crystal & space group & system & method & remark & result & measured \\
\hline
Ca$_{2}$MgO$_{3}$ (calcium magnesium oxide) & P$\bar{3}$m1, trigonal & (11$\bar{2}$0) face, thickness t = 4.9 Å & rigid-ion Morse (force field) & - & γ$_{surf}$ 1.5 J/m2 & - \\
Ru2O5 & C2/m & - & PBEsol & - & bulk modulus 132 GPa & - \\
Ti-Fe-Ga compound Ti$_{4}$Fe$_{5}$Ga & P4/mmm, tetragonal & (101) face, thickness t = 8.6 Å & PBEsol & - & near-Fermi-level density of states (DOS, window half-width ≈ 0.2 eV) 0.640 states/eV per atom; electron spin polarization in an energy window around E$_{F}$ -14.02 %; maximum spin magnetic moment on a single atom 2.605 μ_B & - \\
La$_{2}$Mn$_{3}$RhP$_{4}$ (lanthanum manganese rhodium phosphide) & P$\bar{4}$m2, tetragonal & Rh$_\text{Mn}$ (q = 0) defect (site 3 of 3), 30 atoms/cell & r2SCAN & - & mean outward displacement of first-shell atoms from the defect site 0.097 Å; greatest distance moved by any host atom 0.326 Å & - \\
SrAuO$_{2}$ (strontium gold oxide) & C2/m, monoclinic & N$_\text{O}$ defect (4-fold site), 1 out of 12 & DD-RSH-CAM & - & calculated largest energy gap near the Fermi level 3.039 eV; calculated energy gap between occupied and unoccupied states 3.039 eV; total spin magnetic moment of the cell 1 μ_B; maximum spin magnetic moment on a single atom 0.712 μ_B & - \\
La$_{2}$Ir$_{4}$Ge$_{3}$Si & C222, orthorhombic & Ga$_\text{Ge}$ defect (4-fold site), 1 out of 9 & vdW-DF-cx & - & near-Fermi-level density of states (DOS, window half-width ≈ 0.4 eV) 0.550 states/eV per atom & - \\
Al$_{2}$B$_{5}$N$_{7}$ & Cm, monoclinic & Sn$_\text{Al}$ defect, 1 out of 6 & r²SCAN+rVV10 & doubtful: the cells may differ in a second way, such as a distortion that only some of them made, so their differences needn't come from the stated change & unit-cell parameter a 4.387 Å; lattice constant b 17.94 Å; cell length c 2.994 Å; average bond length at the dopant site (4 nearest neighbors) 2.100 Å; volume change per atom -4.930 % & - \\
Ba-Mg-Ag compound Ba$_{3}$MgAg$_{2}$ & P4/mmm, tetragonal & (110) face, thickness t = 8.6 Å & r2SCAN & - & average nearest-neighbor distance 3.476 Å; z$_{max}$ − z$_{min}$ of the slab's atomic positions 6.012 Å; shortest interatomic distance 3.314 Å & - \\
CuAl2O4 & I41/amd & Cd substituting for Cu, 1 in 4 & HSE06 & - & near-Fermi-level density of states (DOS, window half-width ≈ 0.4 eV) 0.000 states/eV per atom; total spin magnetic moment of the cell 3 μ_B; maximum spin magnetic moment on a single atom 0.819 μ_B & - \\
Cr6N2AsP & I-42m & - & HSE06 & doubtful & ΔH$_{mix}$ relative to Cr$_{3}$NAs (I4/mcm) and Cr$_{3}$NP (I4/mcm) -3.073 meV per atom & - \\
Ag$_{2}$In$_{2}$Se$_{3}$S & Pc, monoclinic & - & HSE06 & - & E$_{f}$ -0.6 eV atom⁻¹ & - \\
Sr3SiO & Pnma & As substituting for Si, 1 in 8 & HSE06 & - & calculated largest energy gap near the Fermi level 0.546 eV; maximum spin magnetic moment on a single atom 0.021 μ_B & undoped Sr3SiO (Pnma): band gap 0.84 eV (powder, diffuse reflectance) \\